DFT results

rev-vdW-DF2 gives As₃AlB₂N₆ (Amm2, orthorhombic) a volume of 11.8 Å³/atom.
PBEsol predicts that Al₁₀TaNb (P312, trigonal) has a volume of 16.0 Å³/atom.
PBEsol predicts that NiTiLa₂O₆ (P4/mmm, tetragonal) has a volume of 11.5 Å³/atom.
MACE-MPA-0 (machine-learned potential) predicts that AgInTe₂ (P4̄2₁m, tetragonal) ((100) plane strained biaxially by +1.5%) has a volume of 30.0 Å³/atom. Measurements on unstrained AgInTe2 (I-42d) find a volume of 33.02 Å³/atom (diffraction).
PBEsol gives HgMgSe₂ (P3m1, trigonal) (-2.25% [11̄00] uniaxial strain) a volume of 27.4 Å³/atom.
BKS (force field) gives SiO2 (Cc) (-2.4% uniaxial strain along [010]) (remark: doubtful: it relaxed to a cell whose proportions differ from the given one's by over 8%) a volume of 14.2 Å³/atom. When unstrained SiO2 (Cc) is measured, the volume is 14.65 Å³/atom (diffraction).
Stillinger-Weber (force field) gives Zn₃HgS₄ (P3m1, trigonal) a volume of 21.1 Å³/atom.
SevenNet-l3i5 (machine-learned potential) gives LaAgNCl (R3m, rhombohedral) ((0001) plane strained biaxially by +2%) a volume of 21.5 Å³/atom.
PBE gives α-iron(II) sulfate (magnetic ordering: ferromagnetic) a volume of 12.1 Å³/atom. In experiments on FeSO4 (Pnma), the volume is 11.81 Å³/atom (293 K, diffraction).
PBE predicts that SnO2 (P6222) has a volume of 23.3 Å³/atom. As measured, SnO2 (P42/mnm) has a volume of 11.92 Å³/atom (diffraction).
LDA predicts that Al₂Cs₂Br₃F₃ (R3m, rhombohedral) has a volume of 24.5 Å³/atom.
MACE-MPA-0 (machine-learned potential) predicts that Ga4AlP4As (Imm2) has a volume of 21.4 Å³/atom.
PBE gives hcp metallic lead a volume of 31.5 Å³/atom. When it is measured, the volume is 29.31 Å³/atom (diffraction).
rev-vdW-DF2 predicts that Sn₄C₃Ge (P3m1, trigonal) has a volume of 19.0 Å³/atom.
LDA gives Al₂PAs (P3m1, trigonal) a volume of 21.2 Å³/atom.
PET-MAD-S 1.6+D3(BJ) (machine-learned potential) gives wurtzite AlP (P63mc) a volume of 20.3 Å³/atom.